Zr₄Ti₂NbBi [Amm2]
functional: PET-OMat-S (machine-learned potential)
volume: 21.4 Å³ per atom

TaCuZn₂ [P4/mmm]
functional: DFT (PBEsol)
volume: 13.9 Å³ per atom

LaNiO₃ [C2/c]
functional: DFT (PBEsol)
volume: 10.9 Å³ per atom
experimental value: LaNiO3 (R-3c): volume = 11.25 Å³/atom (diffraction)

WTiSiGe3 [C2]
functional: PET-MAD-S 1.6 (machine-learned potential)
volume: 14.9 Å³ per atom

Yb₂PdIr₃ [R-3m]
functional: DFT (PBEsol)
remark: doubtful: two programs disagree under PBEsol
volume: 17.5 Å³ per atom

HfTaSeTeS2 [Pm]
functional: rVV10
volume: 24.2 Å³ per atom

Cd₃ZnO₄ [Cmmm]
functional: MACE-MPA-0 (machine-learned potential)
volume: 12.8 Å³ per atom

AlIn5Ga2Te4Se4 [Pm]
functional: rev-vdW-DF2
volume: 30.9 Å³ per atom